Simulation summary

r2SCAN predicts that trigonal SrBi2O6 in P-31m, no. 162 (under 7.5 GPa pressure) has a unit-cell edge length a of 5.528 angstrom, a cell parameter along the c axis of 5.033 angstrom, a theoretical density of 7.499 g/cc and a mean nearest-neighbour distance of 2.136 angstrom. As measured, SrBi2O6 (P-31m) at ambient pressure has a = 5.541, c = 5.34 Å (diffraction).
r2SCAN gives monoclinic Mg8Pd2Ag4SnSi in C2/m, no. 12 (under 3 GPa pressure) a maximum distance from Si to its first-shell neighbors of 2.875 angstrom and a (V − V_0)/V_0 of -3.729 %.
r2SCAN predicts that tetragonal Mg2Sc2Ti in I4/mmm, no. 139 (+2.25% [001]/[110] shear strain) has an average DOS within approximately ±0.2 eV of the Fermi level of 0.713 states/eV per atom, a strain energy of 2.306 meV per atom and a shear stress of 1.477 GPa.
r2SCAN gives orthorhombic MnFe4PdCo2 in Pmmm, no. 47 (remark: doubtful: it includes the strain energy of another functional's geometry) a formation energy per atom of -0.04 eV/atom.